Computed values

compound & space group & case & theory & remark & atomic volume [Å³ per atom] & experimental value \\
\hline
tetragonal GeTiO$_{3}$ & P4mm & - & AM05 & - & 12.7 & - \\
orthorhombic NbKO$_{3}$ & Amm2 & - & MACE-MPA-0 (machine-learned potential) & - & 13.7 & volume = 12.94 Å³/atom (diffraction) \\
monoclinic Pb$_{4}$CaTe$_{2}$Se$_{3}$ & Cm & - & GFN1-xTB (tight binding) & - & 26.7 & - \\
rhombohedral MgGaInO$_{4}$ & R3m & - & DFT-PBEsol & - & 11.7 & - \\
tetragonal Pt$_{3}$Sc$_{2}$Ca & P4/mmm & - & DFT-r2SCAN & - & 18.9 & - \\
Ca2PdAu3In2 & P3m1 & at 4 GPa & DFT (LDA) & - & 19.9 & - \\
NaCl-type NpP & - & - & PET-OMat-S (machine-learned potential) & - & 22.0 & - \\
hexagonal ZnSe & P6$_{3}$mc & - & DFT-HSE06 & - & 23.2 & ZnSe (F-43m): volume = 22.76 Å³/atom (diffraction) \\
trigonal Ga$_{2}$Ni$_{2}$Se$_{5}$ & P$\bar{3}$m1 & - & rVV10 & - & 21.7 & - \\
triclinic Ga$_{2}$HgO$_{2}$Se$_{2}$ & P1 & - & DFT-PBEsol & - & 19.7 & - \\
monoclinic Pd$_{4}$Zr$_{2}$HfAs$_{4}$ & Pm & uniaxial strain ∥ [001]: +0.75% & DFT-r2SCAN & - & 18.2 & - \\
rhombohedral Au$_{3}$Ca$_{2}$P & R$\bar{3}$m & - & MS0 & - & 20.1 & - \\
hexagonal Al$_{3}$CuNiPdZr$_{3}$ & P$\bar{6}$ & (11$\bar{2}$0) biaxial strain, ε = +1.5% & DFT-PBEsol & - & 16.6 & - \\
hexagonal Cu$_{2}$Nb & P6/mmm & - & OFR2 & - & 13.3 & - \\
anti-K2NiF4-type Bi$_{2}$Ca$_{4}$O & - & (100) biaxial strain, ε = +3% & DFT-PBEsol & - & 27.0 & - \\
C18H16Cl2N4Pd & P-1 & at 2 GPa & r2SCAN+D3(BJ) & - & 9.2 & C18H16Cl2N4Pd (P-1) at ambient pressure: volume = 10.83 Å³/atom (293 K, diffraction) \\
Al2Ti2O7 & C2/c & at 6 GPa & PET-MAD-S 1.6 (machine-learned potential) & - & 11.2 & - \\
rhombohedral MoHgF$_{6}$ & R$\bar{3}$m & - & vdW-DF2 & - & 18.8 & - \\
tetragonal TaF$_{5}$ & P4/n & - & HSE06+D3 & - & 14.5 & TaF5 (C2/m): volume = 14.23 Å³/atom (diffraction) \\
orthorhombic InAl$_{2}$Fe$_{3}$Co$_{6}$ & Immm & uniaxial strain ∥ [100]: -0.75% & SevenNet-0 (machine-learned potential) & - & 12.1 & - \\
B8 BeTe & - & under 5 GPa pressure & SCAN & - & 17.9 & - \\
1T-ZrTe$_{2}$ & P$\bar{3}$m1 & uniaxial strain ∥ [1$\bar{1}$00]: +0.8% & rev-vdW-DF2 & - & 30.0 & - \\
CsRb2RhO4 & I-4m2 & - & CHGNet 0.3.0 (machine-learned potential) & - & 22.9 & - \\
monoclinic OsMnSi$_{2}$ & P2$_{1}$ & under 3 GPa pressure & PET-OMat-S (machine-learned potential) & - & 12.5 & - \\
Fe7Ge & I4/mmm & - & DFT-PBEsol & - & 11.1 & - \\
tetragonal LaAgGe2Al & I-4m2, No. 119 & - & PBEsol+D3 & - & 19.8 & - \\
alpha-Fe$_{2}$O$_{3}$ & - & - & DFT-PBEsol & doubtful & 8.5 & volume = 10.09 Å³/atom (diffraction) \\
PtCuAl & Imma & - & DFT (LDA) & - & 12.9 & - \\
tetragonal GaCu$_{2}$Hf$_{2}$SiAs$_{2}$ & P$\bar{4}$m2 & - & DFT-PBEsol & - & 15.6 & - \\
orthorhombic AgIrHf & Cmcm & - & SevenNet-0 (machine-learned potential) & doubtful: it relaxed to a cell whose proportions differ from the given one's by over 8% & 17.7 & - \\
trigonal Ru$_{2}$Ta$_{3}$CN$_{4}$ & P3m1 & - & DFT-r2SCAN & - & 10.7 & - \\
tetragonal FeMo$_{4}$Ti$_{5}$ & P4/mmm & - & PET-OMat-S (machine-learned potential) & - & 15.3 & - \\